Simulation summary

Within PBE, tetragonal NaGaSe$_{2}$ in I4/mcm, No. 140 is found to have a lattice constant a of 7.691 Å, a lattice constant c of 6.454 Å, a density of 4.361 g/cm³, a mean distance to the nearest neighbour of 2.657 Å and a shortest distance between two atoms of 2.468 Å.
Within PBEsol, a (001)-oriented film of HfVGe (slab thickness of about 7 Å, surface indexed in the ordered cell) is found to have a calculated band gap of 0.00 eV.
rhombohedral Ti$_{2}$CN in R$\bar{3}$m, No. 166 was studied in PBEsol, where its density of states within about 0.2 eV of the Fermi level equals 0.311 states/eV per atom and its mean Fermi velocity equals 6.322 10⁵ m/s.
a (010)-oriented monoclinic ordered Cd$_{0.75}$Zn$_{0.25}$O surface in C2/m, No. 12 (thickness t = 4.9 Å) was studied in PBE+D3(BJ), where its electron affinity equals 4.86 eV.
A (001)-oriented film of FeSi (around 9 angstroms thick, outermost iron swapped out for ruthenium) was studied in r²SCAN+rVV10 (remark: doubtful), where its work function equals 4.39 eV.
Within PET-OMAD-S (machine-learned potential), a neutral In interstitial in In3NAs2 in P3m1 (24-atom cell, from the pure elements) is found to have a defect formation energy of 1.11 eV.
A two-dimensional crystal of hexagonal NbSeTe in P6$_{3}$mc, No. 186 (1-layer-thick film) was studied in LDA (remark: doubtful: it includes the strain energy of another functional's geometry), where its energy of formation equals -0.59 eV/atom.
A neutral nitrogen vacancy in chalcopyrite MgSiN$_{2}$ (32-atom cell, μ$_{i}$ = μ$_{i}$(pure element)) was studied in PBEsol, where its defect formation energy equals 5.43 eV.
Within optB88-vdW, rhombohedral BaSrLaRuO$_{6}$ in R3, No. 146 is found to have an energy of formation of -2.77 eV/atom.
Within PBE, a neutral silicon vacancy in orthorhombic ordered TiSi$_{0.5}$Ge$_{0.5}$ in Pmmm, No. 47 (32-atom cell, μ$_{i}$ = μ$_{i}$(pure element)) is found to have a defect formation energy of 1.83 eV.
A two-dimensional crystal of MnPtSe$_{2}$S$_{2}$ was studied in WC, where its electron affinity equals 5.24 eV.
a (100)-oriented tetragonal TaAs surface in I4$_{1}$md, No. 109 (thickness t = 8.7 Å) was studied in TPSS, where its work function equals 4.75 eV.
The (100) surface of Fe2PtPd in I4/mmm (3.8 Å film) was studied in PBEsol, where its net moment equals 1.74 μB/atom.
Within r²SCAN+rVV10, a two-dimensional crystal of orthorhombic ordered Zr$_{0.5}$Ti$_{0.5}$NI in Pmm2, No. 25 (2-layer) (remark: doubtful) is found to have an electron affinity of 4.95 eV.
tetragonal LiGaO$_{2}$ in P4/mmm, No. 123 was studied in MACE-MPA-0 (machine-learned potential), where its energy of formation equals -1.94 eV/atom.
a (100)-oriented rhombohedral Zr$_{3}$Ta$_{2}$C$_{5}$ surface in R$\bar{3}$m, No. 166 (thickness t = 11.2 Å) was studied in PBE, where its mean distance to the nearest neighbour equals 2.174 Å, its distance between the film's outermost nuclei equals 10.38 Å and its shortest distance between two atoms equals 2.027 Å.
Within PBE+D3(BJ), a two-dimensional crystal of 2H-TaS$_{2}$ (2-layer) is found to have a density of states within about 0.2 eV of the Fermi level of 0.737 states/eV per atom.
Within PBEsol, a nitrogen-for-oxygen substitution (3-fold site) in monoclinic BaBiO$_{3}$ in C2/m, No. 12 (N doping level: 8.33%) is found to have a density of states within about 0.4 eV of the Fermi level of 0.136 states/eV per atom.
a (101)-oriented phi-AgIn$_{2}$ surface (thickness t = 6.7 Å) was studied in PBE, where its mean distance to the nearest neighbour equals 2.891 Å, its distance between the film's outermost nuclei equals 5.239 Å and its shortest distance between two atoms equals 2.849 Å.
The (001) surface of W2GeSi3 in Imma (4.0 Å film) was studied in PBE, where its surface energy equals 1.98 J/m2.
Within r²SCAN, a neutral yttrium vacancy in trigonal YScInN$_{3}$ in P3m1, No. 156 (24-atom cell, μ$_{i}$ = μ$_{i}$(pure element)) is found to have a defect formation energy of 9.01 eV.
Within PET-OMAD-S (machine-learned potential), rock-salt TaC in Fm-3m is found to have a volume of 10.9 Å³/atom. Experiment gives it a volume of 11.04 Å³/atom (diffraction).
a (111)-oriented cubic PbF$_{2}$ surface in Fm$\bar{3}$m, No. 225 (thickness t = 10.2 Å) was studied in optB88-vdW (remark: doubtful: the cell isn't fully relaxed), where its ionization energy equals 6.81 eV.
The (110) surface of β-Y2Si2O7 in C2/m (16.1 Å film) was studied in PBEsol, where its mean distance to the nearest neighbour equals 1.746 Å, its distance between the film's outermost nuclei equals 15.03 Å and its shortest distance between two atoms equals 1.628 Å.
Within PBE, a (11$\bar{2}$0)-oriented trigonal GaAl$_{2}$PAs$_{2}$ surface in P3m1, No. 156 (thickness t = 7.9 Å) is found to have a calculated band gap of 1.13 eV.
Within r²SCAN, a two-dimensional crystal of rhombohedral Bi$_{2}$Se$_{3}$ (2-layer) is found to have a calculated smallest direct gap of 0.739 eV. Experimentally, Bi2Se3 (tetradymite-type layered, R-3m) has an optical gap of 0.82 eV (few layers, film, 2 layers, optical absorption).
Within PBEsol, hexagonal TiNb$_{2}$MoN$_{4}$ in P$\bar{6}$m2, No. 187 is found to have a density of states within about 0.2 eV of the Fermi level of 0.504 states/eV per atom.
Within PBE, ZrTiGe2 in P-6m2 is found to have a volume of 19.1 Å³/atom.
Within PBE, a (010)-oriented monoclinic Si$_{2}$GeN$_{4}$ surface in P2$_{1}$/m, No. 11 (thickness t = 4.4 Å) is found to have a calculated smallest direct gap of 0.773 eV.
Within LDA, orthorhombic TiNiSi (remark: doubtful: it includes the strain energy of another functional's geometry) is found to have an energy of formation of -0.89 eV/atom.
a (100)-oriented tetragonal CuBiOTe surface in P4/nmm, No. 129 (thickness t = 6.1 Å) was studied in PBE, where its surface energy equals 0.35 J/m2.
Within PBE+D3, the (110) surface of thortveitite-type Cd2As2O7 in C2/m (10.9 Å film) (remark: doubtful: it includes the strain energy of another functional's geometry) is found to have a surface energy of 0.51 J/m2.